Crystal; Symmetry; System; measured; Theory; Remark; Result
Co4Ga3Sn; P4/mmm, #123; -; -; PET-OMat-S (machine-learned potential); -; bulk modulus 153 GPa
Nb4Cu3Rh; Pmmm; -; -; DFT (PBEsol); -; lowest optical phonon at the zone centre (negative if imaginary) 93.88 cm⁻¹
MgCd3Se4; P21/m; -; -; DFT (PBEsol); -; formation energy -0.65 eV/atom
ZnN6; C2; +1.6% biaxial strain in the (010) plane; -; DFT (r2SCAN); -; volume 14.2 Å³/atom
C5N4; R3c, #161; +1% (11-20) biaxial strain; -; HSE12; -; calculated band gap 8.16 eV
zinc bromide (ZnBr2); -; nanosheet; -; HSE06@PBE; -; electron affinity 3.03 eV
Sr2TeSe2; I4/mmm; -; -; AM05; -; hole mass (harmonic mean over directions) 0.533 m_e
V4ZnAlC2; P-6m2, #187; -; -; HISS; -; volume 11.5 Å³/atom
IrSeBr; Pmmn, #59; -; -; r2SCAN+D3(BJ); -; volume 23.3 Å³/atom
G-phase MnAl12; -; -1.5% (001) biaxial strain; -; LAK; -; density of states within about 0.4 eV of the Fermi level 0.251 states/eV per atom
MgCd2Sc6Ga3; C2/m, #12; -; -; r2SCAN+SOC; -; volume 20.2 Å³/atom
AgInTe2; Pna21; -; AgInTe2 (I-42d): formation enthalpy -0.298 eV per atom (at 298 K, by electromotive force measurements); rVV10; doubtful: it includes the strain energy of another functional's geometry; formation energy -0.19 eV/atom